Computed values

PBEsol predicts that GeSiO4 (I41md, #109) has a lattice parameter a of 6.096 Å, a cell length c of 5.576 Å, a crystal density of 5.280 g/cm3, a mean distance to the closest neighbouring atom of 1.791 Å and an average distance from Ge to its 6 nearest neighbors of 1.877 Å.
PBE+D3(BJ) predicts that a sheet of NbS2 (two layers, parallel, S over Nb) has a lattice parameter a of 3.326 Å, a mean distance to the closest neighbouring atom of 2.468 Å, a vertical distance between the top and bottom atoms of 9.075 Å and a centre-to-centre interlayer spacing of 5.968 Å.
PET-OMat-S (machine-learned potential) gives CsRbAu2Te2 (Pmm2, #25) (1 + 1 superlattice) (remark: doubtful: it relaxed to a cell whose proportions differ from the given one's by over 8%) a volume per atom of 41.5 Å³ per atom.
rev-vdW-DF2 predicts that a two-dimensional structure of PbSe (two layers, parallel, Pb over Se) has a lattice parameter a of 4.035 Å, a mean distance to the closest neighbouring atom of 2.811 Å, a vertical distance between the top and bottom atoms of 6.901 Å and a centre-to-centre interlayer spacing of 5.328 Å.
optB88-vdW predicts that NbMoS4 (Cm, #8) has a volume per atom of 19.0 Å³ per atom.
BLYP+D3(BJ) predicts that a sheet of In2SeS (two layers, parallel, S over Se) has a theoretical E_gap of 1.06 eV.
HSE06 predicts that a two-dimensional structure of ScBiSe2Te has a theoretical smallest direct gap of 2.273 eV.
rev-vdW-DF2 predicts that a two-dimensional structure of CoO2 (two layers, parallel, O over Co) has an E_vac − E_F of 7.94 eV.
PBEsol gives LiAg3 (I4/mmm) a volume per atom of 16.0 Å³ per atom.
LDA predicts that a two-dimensional structure of HfSeTe (two layers, parallel, Te over Hf) has a DOS within ~0.2 eV of E_F of 0.214 states/eV per atom.
PBEsol gives Co6NiPd (Pmn21, #31) (2 + 2 superlattice) a DOS within ~0.4 eV of E_F of 0.983 states/eV per atom, a spin polarisation of the electronic states near the Fermi level of -64.51 % and a highest spin moment of any atom of 1.723 μB.
PBE predicts that Hf2TiCrN4 (P-3m1, #164) (2 + 2 superlattice) has a crystal density of 9.789 g/cm3, a mean distance to the closest neighbouring atom of 2.193 Å, a lattice parameter a of 3.065 Å, a cell length c of 21.38 Å, an average distance from Ti to its 6 nearest neighbors of 2.193 Å and an average distance from Cr to its 6 nearest neighbors of 2.155 Å.
LDA gives ZrSnS2Se2 (C2) (1 + 1 superlattice) (remark: doubtful: it includes the strain energy of another functional's geometry) an E_form of -0.67 eV per atom.
TPSS gives FeCoSb2PS (Pm) (1 + 1 superlattice) a total magnetic moment per atom of 0.13 μB/atom.
HSE06@PBE gives a two-dimensional structure of SnS2 (two layers, parallel, S over a deeper S) a conduction band minimum below the vacuum level of 4.99 eV.
GW (G0W0 from PBE) gives WMoSe4 (P-6m2, #187) a theoretical E_gap of 1.29 eV. Experiment gives Mo0.5W0.5Se2 (monolayer, P63/mmc) an optical gap of 1.65 eV (monolayer, 12 K, photoluminescence).
SevenNet-l3i5 (machine-learned potential) gives GaAlNAs (P3m1, #156) a volume per atom of 17.1 Å³ per atom.
PBEsol gives Pd2Fe2CoPtNi2 (Pmmm, #47) (2 + 2 superlattice) a total magnetic moment per atom of 1.30 μB/atom.
PBE+D3(BJ) predicts that a sheet of WSSe (two layers, parallel, S over Se) (remark: doubtful) has a conduction band minimum below the vacuum level of 3.27 eV.
RPBE predicts that Fe2SeTe (P-6m2, #187) (remark: doubtful: it includes the strain energy of another functional's geometry) has an E_form of 0.08 eV per atom.
r2SCAN predicts that ThNBr (P4/nmm, #129) has a m_e* of 0.80 m₀.
PBEsol predicts that AlGaSb2 (P3m1, #156) (1 + 1 superlattice) has a volume per atom of 28.9 Å³ per atom.
PBE+D3(BJ) predicts that a two-dimensional structure of GaTe (two layers, turned 180°, Te over a hollow) has a VBM depth below vacuum of 4.80 eV.
LDA predicts that Sr2CuO2Br (R-3m, #166) has a crystal density of 4.657 g/cm3, a mean distance to the closest neighbouring atom of 2.206 Å, a lattice parameter a of 3.958 Å, a cell length c of 27.65 Å and an average distance from Sr to its 3 nearest neighbors of 2.370 Å. As measured, it has a = 4.024, c = 28.511 Å (diffraction).